PBEsol predicts that MgV2O6 [C2/m] (at 4 GPa) has a volume of 10.5 Å³ per atom. When MgV2O6 (C2/m) at ambient pressure is measured, the volume is 11.28 Å³/atom (diffraction).
GAM gives Rb4AuBr3 [#65] an energy of formation of -1.43 eV per atom.
SevenNet-l3i5 (machine-learned potential) predicts that LuAl2Ga2N5 [#160] has a volume of 12.3 Å³ per atom.
LDA gives AlS [#42] an energy of formation of -1.00 eV per atom.
AM05 predicts that wurtzite Si0.5Ge0.5 (at 4 GPa) has a lowest optical phonon at the zone centre (negative if imaginary) of 56.23 cm⁻¹.
PET-OMat-S (machine-learned potential) predicts that Al3PAsSb [#21] has a lowest optical phonon at the zone centre (negative if imaginary) of 72.43 cm⁻¹, a mean lattice thermal conductivity at 300 K of 24.16 W/(m K) and a mean lattice thermal conductivity at 300 K with a single isotope of each element of 24.43 W/(m K).
PBEsol predicts that Rb4BeAs2 [#166] has a volume of 37.3 Å³ per atom.
r2SCAN gives InAuSn [#216] an electrons' mean free path at 300 K of 11.13 nm.
r2SCAN predicts that Ca3W2N6 [#139] (-2.4% biaxial strain in the (001) plane) has a volume of 13.1 Å³ per atom.
SCAN+rVV10 predicts that Au2AgSn2 [P3m1] (remark: doubtful: it includes the strain energy of another functional's geometry) has an energy of formation of -0.07 eV per atom.
PBEsol gives Zr2InC MAX phase [P63/mmc] a density of states within about 0.2 eV of the Fermi level of 0.283 states/eV per atom.
HSE06 predicts that Ga3Al2N2Sb3 [#160] has a volume of 21.4 Å³ per atom.
HSE06 predicts that Tl2O [#164] has a theoretical smallest direct gap of 1.175 eV.
B3LYP gives NiCN2 [P-6m2] (at 8 GPa) a largest spin moment on one atom of 1.477 μB.
PBEsol predicts that ordered Sn0.25Ge1.75C [#156] (+1% uniaxial strain along [11-20]) has a volume of 15.9 Å³ per atom.
HISS predicts that ordered HgS0.2Se0.8 [#160] has a theoretical smallest direct gap of 0.211 eV.
LDA (VWN) gives NiIr2 [#164] a net moment of 0.00 μB per atom.
PBEsol gives Lu2Si2Se7 [#12] a hole mass (harmonic mean over directions) of 0.393 m_e, a shear modulus (Hill average) of 20.44 GPa, a Young's modulus (Hill average) of 53.43 GPa, a Poisson's ratio (Hill average) of 0.307 and a longitudinal speed of sound in a polycrystal of 3.680 km/s.
r2SCAN predicts that Sc2HfC2 [#71] has a volume of 15.3 Å³ per atom.
r2SCAN predicts that Cu3Sn [#194] (+2% biaxial strain in the (0001) plane, other dimensions held) has a density of states within about 0.2 eV of the Fermi level of 0.284 states/eV per atom, an energy relative to the unstrained cell of 8.417 meV/atom and a mean in-plane stress, positive in tension of 4.540 GPa.
MACE-MPA-0+D3(BJ) (machine-learned potential) gives NaTaOCl4 [C2] a bulk modulus of 24 GPa.
GFN1-xTB (tight binding) predicts that TlGa2Al3As6 [P3m1] has a shear modulus (Hill average) of 19.86 GPa, a Young's modulus (Hill average) of 52.99 GPa, an elastic constant C11 of 84.82 GPa, an elastic constant C12 of 40.96 GPa, an elastic constant C13 of 29.55 GPa and an elastic constant C33 of 110.2 GPa.
PBEsol gives Ba2GaVO6 [Fm-3m] a static permittivity of 79.1.
PBEsol gives TlGeSbBr6 [#149] a hole mass (harmonic mean over directions) of 0.478 m_e, a shear modulus (Hill average) of 5.00 GPa, a Young's modulus (Hill average) of 13.55 GPa, an elastic constant C11 of 28.16 GPa and an elastic constant C12 of 17.74 GPa.
rVV10 predicts that Ti2ZrS5Se [#156] (remark: without LO-TO splitting) has a top optical phonon of 354 cm⁻¹.
SevenNet-l3i5 (machine-learned potential) gives CrRh2 [#194] a bulk modulus of 208 GPa.
TPSS predicts that In2BiP [#115] has an energy of mixing from InP and InBi in the F-43m structure of 79.90 meV/atom.
MACE-MPA-0 (machine-learned potential) gives Ba2Sr2P2O [#139] (remark: without LO-TO splitting) a top optical phonon of 310 cm⁻¹.
mBEEF gives Ga3SnCN3 [#6] a mean electron mass of 0.14 electron masses.
PBEsol gives BaSrAgGe [R3m] (remark: without LO-TO splitting) a top optical phonon of 172 cm⁻¹.
r2SCAN gives BeHgCdSe3 [#44] a lowest optical phonon at the zone centre (negative if imaginary) of 21.31 cm⁻¹.
revPBE0 gives Mg2SiGeO6 [C2/m] a volume of 8.7 Å³ per atom.